Simulation summary

Crystal; Space group; Case; Theory; Result; experiment
Mg4Sn3; Immm; -; PBEsol; electronic density of states near the Fermi level (within about 0.2 eV) 0.402 states/eV per atom; -
MoAs₂; C2/m; -; AM05; electronic density of states near the Fermi level (within about 0.2 eV) 0.361 states/eV per atom; -
MnRhAs; P-62m; ↑↑↓ spin order; LDA; "electronic density of states near the Fermi level (within about 0.2 eV) 0.992 states/eV per atom; spin polarization P close to the Fermi level -3.22 %; maximum local spin moment 3.122 μB; energy difference ΔE with respect to the FM-initialised solution 179.0 meV per Mn atom"; MnRhAs (P-62m): ordered moment = 3.55 μB (for Mn, roughly, at 6 K, by neutron diffraction)
ErCoAlGa; Cmc2₁; -; PBEsol; "electronic density of states near the Fermi level (within about 0.2 eV) 2.010 states/eV per atom; spin polarization P close to the Fermi level -71.70 %; maximum local spin moment 2.572 μB"; -
Ba₂TcSe₄; I4/mmm; -; r2SCAN; electronic density of states near the Fermi level (within about 0.2 eV) 0.577 states/eV per atom; -
BaCdAu2As2; P-3m1; -; LDA; electronic density of states near the Fermi level (within about 0.2 eV) 0.331 states/eV per atom; -
TaMoSi₃C₅; P3m1; -; PBEsol; electronic density of states near the Fermi level (within about 0.2 eV) 0.315 states/eV per atom; -
Pd3Al5; Pmmm; -; HSE06; electronic density of states near the Fermi level (within about 0.2 eV) 0.190 states/eV per atom; -
YCu₂Sn₂; P4/nmm; -; r2SCAN+D3(BJ)-ATM; electronic density of states near the Fermi level (within about 0.2 eV) 0.294 states/eV per atom; -
VZnCd₂Pb₃; C2/m; same cell size and shape as VZnCd₂Ga₃; HSE12; "electronic density of states near the Fermi level (within about 0.2 eV) 0.331 states/eV per atom; spin polarization P close to the Fermi level 27.76 %; maximum local spin moment 2.394 μB"; -
Fe2CoAl2Ga2; Fmmm; -4.5% biaxial strain in the (001) plane, other dimensions held; r2SCAN; "electronic density of states near the Fermi level (within about 0.2 eV) 0.343 states/eV per atom; energy relative to the unstrained structure 81.39 meV atom⁻¹; average in-plane stress (tensile positive) -25.21 GPa"; -
RuAg2Cu3; P3m1; +2.4% biaxial strain in the (0001) plane; r2SCAN-L; "electronic density of states near the Fermi level (within about 0.2 eV) 0.525 states/eV per atom; spin polarization P close to the Fermi level 2.08 %"; -
Mn₂Ni₄PtPd; Pmmm; (001)-plane biaxial strain: +2.25%; HISS; "electronic density of states near the Fermi level (within about 0.2 eV) 0.221 states/eV per atom; spin polarization P close to the Fermi level -27.32 %; maximum local spin moment 4.448 μB"; -
Y₄SeS₂; R-3m; -; HSE06; electronic density of states near the Fermi level (within about 0.2 eV) 0.373 states/eV per atom; -
YIrFeB2; I-4m2; -; PBEsol; electronic density of states near the Fermi level (within about 0.2 eV) 0.499 states/eV per atom; -
A15 V3Au; Pm-3n; -; optB88-vdW; electronic density of states near the Fermi level (within about 0.2 eV) 1.782 states/eV per atom; -